DFT results

TlPb6BiNiSi6O21 [R3c], temperature: 200
functional: Boltzmann equation in r²SCAN
remark: without scattering by spins
mean lattice thermal conductivity at 200 K by the Boltzmann equation in r2SCAN: 0.77 W/(m K)
lattice thermal conductivity in its worst direction at 200 K by the Boltzmann equation in r2SCAN: 0.66 W/(m K)
ratio of the best direction's lattice thermal conductivity to the worst's at 200 K by the Boltzmann equation in r2SCAN: 1.52

NaCaTi2W2FeCo3As6 (001) [Pm], treated as non-magnetic
functional: DFT (r2SCAN)
remark: may be polar
surface energy: 1.01 J/m2

alpha-PbO2-type tin dioxide
functional: DFT (r2SCAN)
volume: 11.9 Å³/atom
experiment: SnO2 (P42/mnm): volume 11.92 Å³/atom (diffraction)

SrAl2O(BO3)2 [R-3c]
functional: DFT (r2SCAN)
bulk modulus: 103 GPa

Al2WN4 [R-3]
functional: DFT (r2SCAN)
net magnetic moment: 0.00 μB/atom

Tl4Zr3Se8 [R-3m]
functional: r²SCAN+rVV10
volume: 26.9 Å³/atom

SbAs3O6 [P4332]
functional: Boltzmann equation in r²SCAN+rVV10
remark: relaxed again to a volume 15% smaller than its try's
share of the lattice thermal conductivity that is tunnelling between modes at 300 K by the Boltzmann equation in r2SCAN: 18.30 %
mean width of the phonons, as a share of their frequency, at 300 K by the Boltzmann equation in r2SCAN: 1.35 %

GeSiSe4 [I-4]
functional: DFT (r2SCAN)
formation energy: -0.41 eV/atom

SrTi2SnO6 [Fm-3m]
functional: DFT (r2SCAN)
density: 5.52 g/cm³
energy above competing phases: 99 meV/atom
cohesive energy: 6.04 eV/atom

KGaAl2SnP4 [P3m1]
functional: r²SCAN+rVV10
bulk modulus: 57 GPa

CsNbO2F2 [Pc]
functional: DFT-PBEsol
calculated least direct gap: 2.72 eV

TlCuCd2Sb2Se2S4 [I-42m]
functional: DFT (r2SCAN)
shear modulus: 14 GPa
Young's modulus: 35 GPa

Ge4S5 [P-3m1]
functional: DFT-PBEsol
resistivity times mean free path: 28.0 10⁻¹⁶ Ω m²
resistivity times mean free path, along the best axis: 22.6 10⁻¹⁶ Ω m²
resistivity times mean free path, along the worst axis: 52.8 10⁻¹⁶ Ω m²
spin polarisation of the current, negative for the minority spin: 0.00 %

defect chalcopyrite cadmium gallium telluride
functional: r²SCAN+rVV10
net magnetic moment: 0.00 μB/atom

Ti2VMo2 [I4/mmm]
functional: DFT (r2SCAN)
remark: the magnetic order is undecided
largest atomic moment: 0.44 μB
magnetisation: 0.00 T
size of the spin polarisation at Fermi level: 0.00 %
lead of parallel spins over the best other order: -0.8 meV per magnetic atom

Pd3S [Cmcm], spin-orbit: if heavy
functional: isotropic Eliashberg theory in r²SCAN
superconducting temperature by isotropic Eliashberg theory: 0.0 K

SiN2 [Pa-3]
functional: r²SCAN with the gap of HSE06, with independent particles
film's extinction coefficient k at 193 nm: 0.00
film's refractive index n at 193 nm: 2.58

NiRh3O6 [R3], double counting: fixed, bands: r2scan, kelvin: 600
functional: r²SCAN+DMFT at 600 K with a fixed double counting
resistivity's change with a tenth of the assumed scattering rate: 21 %
paramagnet's electronic thermal conductivity at 600 K by DMFT: 2.0 W/(m K)

PdO2 [Pnnm]
functional: a thermal average over PBEsol's bands (fitted to HSE06's, with spin-orbit coupling)
holes' conductivity mass on HSE06's bands: 1.616 mₑ

LaSbO [P21/m]
functional: DFT (r2SCAN)
net magnetic moment: 0.00 μB/atom

Cu2CdSiTe4 [I-4], temperature: 300
functional: Boltzmann equation in r²SCAN
mean lattice thermal conductivity at 300 K by the Boltzmann equation in r2SCAN: 3.49 W/(m K)
lattice thermal conductivity in its worst direction at 300 K by the Boltzmann equation in r2SCAN: 3.25 W/(m K)
ratio of the best direction's lattice thermal conductivity to the worst's at 300 K by the Boltzmann equation in r2SCAN: 1.11
mean width of the phonons, as a share of their frequency, at 300 K by the Boltzmann equation in r2SCAN: 1.63 %
share of the lattice thermal conductivity that is tunnelling between modes at 300 K by the Boltzmann equation in r2SCAN: 2.33 %

CsSiI3 [R3m]
functional: r²SCAN, of the electrons alone, at long wavelengths
birefringence: 0.046
refractive index: 2.754

GdAgTi2O6 [Cmc21]
functional: r²SCAN, with HSE06's ε∞
highest vibration at Γ, with the longitudinal shift: 849 cm⁻¹

thallium bismuth telluride (TlBiTe2) [R3m], temperature: 300, bands: hse06, carriers: electrons, doping: 19
functional: phonons at Γ and the response to a field (r²SCAN+rVV10)
static permittivity, as AMSET was given it: 62.8
polar phonon's effective energy: 14 meV